Calculated properties

- Sr6SeTeS4 (space group C2): PET-OMat-S (machine-learned potential) VRH shear modulus G 28.32 GPa, isotropic Young's modulus in the Voigt–Reuss–Hill (VRH) scheme 69.79 GPa, ω_max(Γ) of the simulation cell 228.7 cm-1, ν (Hill average) 0.232, longitudinal acoustic velocity (polycrystalline average) 4.529 km s⁻¹, transverse acoustic velocity vT in polycrystalline form 2.675 km s⁻¹
- RhIrCr2Nb4 (space group P4/mmm), 1 + 1 superlattice: MACE-MPA-0 (machine-learned potential) VRH shear modulus G 49.87 GPa, isotropic Young's modulus in the Voigt–Reuss–Hill (VRH) scheme 139.4 GPa, c11 287.2 GPa, c12 182.5 GPa, c13 204.2 GPa, c33 296.0 GPa
- NbAsP (space group P2/c), 2 + 2 superlattice: PET-MAD-S 1.6 (machine-learned potential) VRH shear modulus G 76.04 GPa, isotropic Young's modulus in the Voigt–Reuss–Hill (VRH) scheme 187.3 GPa, ν (Hill average) 0.232, longitudinal acoustic velocity (polycrystalline average) 5.845 km s⁻¹, transverse acoustic velocity vT in polycrystalline form 3.454 km s⁻¹, Debye temperature from elastic constants 440.8 K
- W3Cr (space group Immm): SevenNet-0 (machine-learned potential) VRH shear modulus G 42.63 GPa, isotropic Young's modulus in the Voigt–Reuss–Hill (VRH) scheme 122.0 GPa, ω_max(Γ) of the simulation cell 220.6 cm-1, ν (Hill average) 0.431, longitudinal acoustic velocity (polycrystalline average) 4.609 km s⁻¹, transverse acoustic velocity vT in polycrystalline form 1.609 km s⁻¹
- RuTa5 (space group Cmmm): PET-MAD-S 1.6 (machine-learned potential) VRH shear modulus G 73.53 GPa, isotropic Young's modulus in the Voigt–Reuss–Hill (VRH) scheme 191.8 GPa, ω_max(Γ) of the simulation cell 176.4 cm-1, ν (Hill average) 0.304, longitudinal acoustic velocity (polycrystalline average) 4.010 km s⁻¹, transverse acoustic velocity vT in polycrystalline form 2.128 km s⁻¹
- AuCr3 (space group Pm-3n): SevenNet-0 (machine-learned potential) VRH shear modulus G 33.40 GPa, isotropic Young's modulus in the Voigt–Reuss–Hill (VRH) scheme 94.44 GPa, c11 265.6 GPa, c12 141.7 GPa, c44 21.51 GPa, ω_max(Γ) of the simulation cell 231.4 cm-1
- Ga6Ba2SiGe (space group Aem2), 2 + 2 superlattice: PET-MAD-S 1.6 (machine-learned potential) VRH shear modulus G 24.87 GPa, isotropic Young's modulus in the Voigt–Reuss–Hill (VRH) scheme 64.13 GPa, ν (Hill average) 0.289, longitudinal acoustic velocity (polycrystalline average) 3.756 km s⁻¹, transverse acoustic velocity vT in polycrystalline form 2.045 km s⁻¹, Debye temperature from elastic constants 241.8 K
- Cu2SrBaGe4 (space group C2/m), 2 + 2 superlattice: PET-MAD-S 1.6 (machine-learned potential) VRH shear modulus G 40.54 GPa, isotropic Young's modulus in the Voigt–Reuss–Hill (VRH) scheme 100.9 GPa, ν (Hill average) 0.245, longitudinal acoustic velocity (polycrystalline average) 4.404 km s⁻¹, transverse acoustic velocity vT in polycrystalline form 2.560 km s⁻¹, Debye temperature from elastic constants 303.8 K
- ceria (CeO2) (space group Fm-3m): HSE06 VRH shear modulus G 82.98 GPa, isotropic Young's modulus in the Voigt–Reuss–Hill (VRH) scheme 219.8 GPa, c11 402.5 GPa, c12 111.6 GPa, c44 55.95 GPa, ν (Hill average) 0.324 [measured: shear modulus = 82.7 GPa (cubic fluorite, ceramic, ultrasonic shear sound speed and XRD density), Young's modulus = 249 GPa (fluorite, polycrystal, 298 K), C11 = 403 GPa (fluorite, single crystal, 298 K), C12 = 105 GPa (fluorite, single crystal, 298 K), C44 = 60 GPa (Brillouin scattering), Poisson's ratio = 0.3 (fluorite, 298 K)]
- Ga4P2AsSb (space group I-4): SevenNet-0 (machine-learned potential) VRH shear modulus G 25.95 GPa, isotropic Young's modulus in the Voigt–Reuss–Hill (VRH) scheme 68.27 GPa, c11 88.68 GPa, c12 47.48 GPa, c13 48.00 GPa, c33 90.17 GPa
- VZn2Se2S2 (space group P-4), 2 + 2 superlattice: SevenNet-l3i5 (machine-learned potential) VRH shear modulus G 18.03 GPa, isotropic Young's modulus in the Voigt–Reuss–Hill (VRH) scheme 46.33 GPa, ν (Hill average) 0.285, longitudinal acoustic velocity (polycrystalline average) 3.808 km s⁻¹, transverse acoustic velocity vT in polycrystalline form 2.088 km s⁻¹, Debye temperature from elastic constants 243.2 K
- Ni2Ti2SiGe (space group Pmc2_1), 4 + 4 superlattice: PBEsol VRH shear modulus G 101.7 GPa, isotropic Young's modulus in the Voigt–Reuss–Hill (VRH) scheme 256.8 GPa, ν (Hill average) 0.263, longitudinal acoustic velocity (polycrystalline average) 6.918 km s⁻¹, transverse acoustic velocity vT in polycrystalline form 3.922 km s⁻¹, Debye temperature from elastic constants 550.2 K
- Al4Ni2ScLu (space group C2/m), 2 + 2 superlattice: SevenNet-l3i5 (machine-learned potential) VRH shear modulus G 37.08 GPa, isotropic Young's modulus in the Voigt–Reuss–Hill (VRH) scheme 98.86 GPa, ν (Hill average) 0.333, longitudinal acoustic velocity (polycrystalline average) 5.143 km s⁻¹, transverse acoustic velocity vT in polycrystalline form 2.572 km s⁻¹, Debye temperature from elastic constants 337.5 K
- Ni2AuCuCo (space group P4mm), 1 + 1 superlattice: MACE-MPA-0 (machine-learned potential) VRH shear modulus G 56.51 GPa, isotropic Young's modulus in the Voigt–Reuss–Hill (VRH) scheme 151.4 GPa, ν (Hill average) 0.340, longitudinal acoustic velocity (polycrystalline average) 4.515 km s⁻¹, transverse acoustic velocity vT in polycrystalline form 2.225 km s⁻¹, Debye temperature from elastic constants 318.7 K
- BiInTeSe (space group R-3m), 2 + 2 superlattice: r²SCAN VRH shear modulus G 21.61 GPa, isotropic Young's modulus in the Voigt–Reuss–Hill (VRH) scheme 53.74 GPa, c11 71.27 GPa, c12 20.48 GPa, c13 24.95 GPa, c33 40.42 GPa
- Ba6S5 (space group C2/m): PET-OMAD-S (machine-learned potential) VRH shear modulus G 20.46 GPa, isotropic Young's modulus in the Voigt–Reuss–Hill (VRH) scheme 51.57 GPa, ω_max(Γ) of the simulation cell 212.2 cm-1, ν (Hill average) 0.261, longitudinal acoustic velocity (polycrystalline average) 3.822 km s⁻¹, transverse acoustic velocity vT in polycrystalline form 2.175 km s⁻¹
- ZnCoPd6 (space group P-6m2), 1 + 1 superlattice: SevenNet-l3i5 (machine-learned potential) VRH shear modulus G 38.25 GPa, isotropic Young's modulus in the Voigt–Reuss–Hill (VRH) scheme 106.8 GPa, ω_max(Γ) of the simulation cell 219.8 cm-1, ν (Hill average) 0.396, longitudinal acoustic velocity (polycrystalline average) 4.552 km s⁻¹, transverse acoustic velocity vT in polycrystalline form 1.888 km s⁻¹
- Ag4Pd (space group Immm): PET-OMAD-S (machine-learned potential) VRH shear modulus G 41.42 GPa, isotropic Young's modulus in the Voigt–Reuss–Hill (VRH) scheme 112.1 GPa, ω_max(Γ) of the simulation cell 180.3 cm-1, ν (Hill average) 0.353, longitudinal acoustic velocity (polycrystalline average) 4.055 km s⁻¹, transverse acoustic velocity vT in polycrystalline form 1.935 km s⁻¹
- GaHg2CuSe2S2 (space group Cm), 2 + 2 superlattice: SevenNet-0 (machine-learned potential) VRH shear modulus G 15.06 GPa, isotropic Young's modulus in the Voigt–Reuss–Hill (VRH) scheme 41.16 GPa, ν (Hill average) 0.367, longitudinal acoustic velocity (polycrystalline average) 3.345 km s⁻¹, transverse acoustic velocity vT in polycrystalline form 1.534 km s⁻¹, Debye temperature from elastic constants 177.1 K
- BaSrO2 (space group P-6m2), 3 + 3 superlattice: PET-OMAD-S (machine-learned potential) VRH shear modulus G 34.35 GPa, isotropic Young's modulus in the Voigt–Reuss–Hill (VRH) scheme 89.97 GPa, ν (Hill average) 0.310, longitudinal acoustic velocity (polycrystalline average) 4.627 km s⁻¹, transverse acoustic velocity vT in polycrystalline form 2.429 km s⁻¹, Debye temperature from elastic constants 306.8 K
- CrTiLiNaSe4 (space group P2), 2 + 2 superlattice: MACE-MPA-0 (machine-learned potential) VRH shear modulus G 24.87 GPa, isotropic Young's modulus in the Voigt–Reuss–Hill (VRH) scheme 63.33 GPa, ν (Hill average) 0.273, longitudinal acoustic velocity (polycrystalline average) 4.184 km s⁻¹, transverse acoustic velocity vT in polycrystalline form 2.338 km s⁻¹, Debye temperature from elastic constants 283.9 K
- Bi4Zn4SrBa (space group P4/mmm), 1 + 1 superlattice: PET-OMat-S (machine-learned potential) VRH shear modulus G 11.82 GPa, isotropic Young's modulus in the Voigt–Reuss–Hill (VRH) scheme 32.39 GPa, ν (Hill average) 0.371, longitudinal acoustic velocity (polycrystalline average) 2.745 km s⁻¹, transverse acoustic velocity vT in polycrystalline form 1.244 km s⁻¹, Debye temperature from elastic constants 136.3 K
- RuMnAs4 (space group P2/m): PET-OMat-S (machine-learned potential) VRH shear modulus G 70.53 GPa, isotropic Young's modulus in the Voigt–Reuss–Hill (VRH) scheme 180.2 GPa, ν (Hill average) 0.278, longitudinal acoustic velocity (polycrystalline average) 5.478 km s⁻¹, transverse acoustic velocity vT in polycrystalline form 3.040 km s⁻¹, Debye temperature from elastic constants 395.8 K
- ZrNiAuAl (space group P-3m1): PET-OMat-S (machine-learned potential) VRH shear modulus G 54.43 GPa, isotropic Young's modulus in the Voigt–Reuss–Hill (VRH) scheme 144.2 GPa, c11 217.0 GPa, c12 108.3 GPa, c13 93.97 GPa, c33 212.3 GPa
- ZnCdC2N4 (space group R-3m), 1 + 1 superlattice: rVV10 VRH shear modulus G 21.57 GPa, isotropic Young's modulus in the Voigt–Reuss–Hill (VRH) scheme 60.36 GPa, c11 109.7 GPa, c12 72.68 GPa, c13 76.71 GPa, c33 308.5 GPa
- Pb2CdCa4 (space group R-3m): MACE-MPA-0 (machine-learned potential) VRH shear modulus G 18.89 GPa, isotropic Young's modulus in the Voigt–Reuss–Hill (VRH) scheme 46.29 GPa, c11 54.33 GPa, c12 17.09 GPa, c13 13.55 GPa, c33 55.64 GPa
- Nb2Ta2C3 (space group R3m), 4 + 4 superlattice: PET-OMat-S (machine-learned potential) VRH shear modulus G 138.5 GPa, isotropic Young's modulus in the Voigt–Reuss–Hill (VRH) scheme 352.8 GPa, ν (Hill average) 0.273, longitudinal acoustic velocity (polycrystalline average) 6.341 km s⁻¹, transverse acoustic velocity vT in polycrystalline form 3.542 km s⁻¹, Debye temperature from elastic constants 505.3 K
- rocksalt scandium nitride (space group Fm-3m): r²SCAN VRH shear modulus G 168.4 GPa, isotropic Young's modulus in the Voigt–Reuss–Hill (VRH) scheme 400.0 GPa, c11 419.3 GPa, c12 110.4 GPa, c44 178.5 GPa, ν (Hill average) 0.188
- SnSiO4 (space group I-4m2): rigid-ion Morse (force field) VRH shear modulus G 38.62 GPa, isotropic Young's modulus in the Voigt–Reuss–Hill (VRH) scheme 109.0 GPa, c11 335.5 GPa, c12 148.1 GPa, c13 157.2 GPa, c33 269.9 GPa
- wurtzite MgO (space group P63mc): r²SCAN VRH shear modulus G 47.55 GPa, isotropic Young's modulus in the Voigt–Reuss–Hill (VRH) scheme 126.1 GPa, c11 203.8 GPa, c12 104.4 GPa, c13 99.37 GPa, c33 121.8 GPa [measured: MgO (Fm-3m): shear modulus = 132 GPa (ceramic, 298 K, extrapolated to zero porosity), Young's modulus = 303.4 GPa (ceramic)]
- RhCoMoTa (space group Pmmm): PET-OMat-S (machine-learned potential) VRH shear modulus G 83.22 GPa, isotropic Young's modulus in the Voigt–Reuss–Hill (VRH) scheme 223.0 GPa, ω_max(Γ) of the simulation cell 235.0 cm-1, ν (Hill average) 0.340, longitudinal acoustic velocity (polycrystalline average) 5.217 km s⁻¹, transverse acoustic velocity vT in polycrystalline form 2.570 km s⁻¹
- Nb6TeS (space group Pm-3), 1 + 1 superlattice: PET-OMAD-S (machine-learned potential) VRH shear modulus G 71.02 GPa, isotropic Young's modulus in the Voigt–Reuss–Hill (VRH) scheme 186.6 GPa, ω_max(Γ) of the simulation cell 259.0 cm-1, ν (Hill average) 0.314, longitudinal acoustic velocity (polycrystalline average) 5.457 km s⁻¹, transverse acoustic velocity vT in polycrystalline form 2.844 km s⁻¹